DFT results

Task: estimate the r2SCAN meta-GGA result for Na2PdC2 (P-3m1) (at 10 GPa).
Answer: relative volume change -16.66 %

Task: estimate the GGA-PBE result for O3SnZn (R3c, #161).
Answer: atomic volume 11.8 A^3/atom

Measurements on NiZn (Pm-3m) find a volume of 12.30 Å³/atom (diffraction).
Q: What does GGA-PBEsol give for β-NiZn (Pm-3m, #221)?
A: The atomic volume is 11.4 A^3/atom.

Q: What does PET-MAD-S 1.6 (machine-learned potential) give for O6Pb2SnTi (Fm-3m, #225) (+1% uniaxial strain parallel to [110])?
A: The energy relative to the unstrained structure is 0.524 meV/atom and the longitudinal stress in uniaxial tension (+) or compression (−) is 1.361 GPa.

Task: estimate the MACE-MPA-0 (machine-learned potential) result for AgAl3 (P4/mmm, #123) (remark: without LO-TO splitting).
Answer: ω_max(Γ) 251 1/cm

Task: estimate the SevenNet-l3i5 (machine-learned potential) result for AuCoCu2Zn4 (Pmmm, #47).
Answer: bulk modulus B 129 GPa

Task: estimate the GGA-PBE result for B2CrMo2 (P4/mbm, #127).
Answer: heat of formation -0.46 eV/atom

Task: estimate the GGA-PBE result for a 2D sheet of MoSe2 (remark: without LO-TO splitting).
Answer: ω_max(Γ) 337 1/cm

Q: What does PBEsol+D3(BJ) give for MgO6Sn5 (Cm, #8) (at 20 gigapascals)?
A: The theoretical energy band gap is 0.00 eV.

Q: What does PBE+D3(BJ) give for ordered W0.25Mo0.75S2 (P-6m2, #187)?
A: The effective mass of electrons is 0.59 m_e.

Task: estimate the DFT-LDA result for damiaoite (In2Pt).
Answer: minimum optical phonon frequency ω_min at the Γ point (imaginary modes negative) 142.6 1/cm

Task: estimate the MACE-MPA-0 (machine-learned potential) result for ordered Ta0.5Nb0.5P (Pmm2, #25) (ε_biax = -1% in the (010) plane).
Answer: energy relative to the unstrained structure 3.744 meV/atom and avg. in-plane stress (+ = tension) -3.939 GPa

Experimentally, unstrained Ga0.5In0.5P (alloy, F-43m) has a band gap of 1.9 eV (298 K, direct, random alloy (disordered Ga/In)).
Q: What does r2SCAN meta-GGA give for InGaP2 (P-4m2) (on the lattice of InAlP2)?
A: The theoretical direct gap Eg,dir is 1.429 eV.

Task: estimate the LAK result for Cd2BiTaO6 (R-3) (-1% biaxial strain in the (0001) plane) (remark: doubtful).
Answer: harmonic average of the effective mass of holes over crystal directions 0.725 m_e

Q: What does GGA-PBEsol give for Mg4CuSe5 (I4/mmm)?
A: The atomic volume is 19.4 A^3/atom.

Task: estimate the Stillinger-Weber (force field) result for a 2D sheet of ordered W0.5Mo0.5Se2 (in-plane εxx = εyy = +3%).
Answer: energy relative to the unstrained structure 24.41 meV/atom and average in-plane stress σ2D (+ tensile, − compressive) 3.865 N/m

Task: estimate the SevenNet-l3i5 (machine-learned potential) result for Nb2AlCN2 (I4mm).
Answer: elastic constant C44 99.05 GPa, polycrystalline Poisson's ratio ν (Hill average) 0.318, longitudinal sound velocity vl (polycrystalline) 7.968 km/s, speed of sound (shear waves, polycrystal) 4.118 km/s and θD from the mean sound velocity 627.0 K

Q: What does PET-MAD-S 1.6 (machine-learned potential) give for In8As5Sb3 (Pm)?
A: The heat of formation is -0.30 eV/atom.

In experiments on Li (Im-3m), the C44 is 8.82 GPa (single crystal, 300 K) and the Poisson's ratio is 0.362 (bcc, 298 K, annealed).
Q: What does optB88-vdW give for bcc Li?
A: The elastic constant C44 is 11.71 GPa and the polycrystalline Poisson's ratio ν (Hill average) is 0.334.

Task: estimate the SevenNet-l3i5 (machine-learned potential) result for C3HfSi2 (P3m1, #156).
Answer: minimum optical phonon frequency ω_min at the Γ point (imaginary modes negative) 70.84 1/cm

Q: What does PET-OMAD-S+D3(BJ) (machine-learned potential) give for MoSSe (P-3m1, #164)?
A: The atomic volume is 17.3 A^3/atom.

Task: estimate the GLLB-SC result for AsBInP (Pmn2_1, #31) (ε_biax = -1.6% in the (001) plane).
Answer: theoretical direct gap Eg,dir 0.687 eV

Q: What does r2SCAN meta-GGA give for HfO6Pb2Sn (Fm-3m, #225) (at 4.5 gigapascals)?
A: The atomic volume is 13.4 A^3/atom.

Q: What does GGA-PBE give for monoclinic Mo2O8Zr (C2/c, #15) (+2% uniaxial strain parallel to [100])?
A: The energy relative to the unstrained structure is 1.354 meV/atom and the longitudinal stress in uniaxial tension (+) or compression (−) is 1.631 GPa.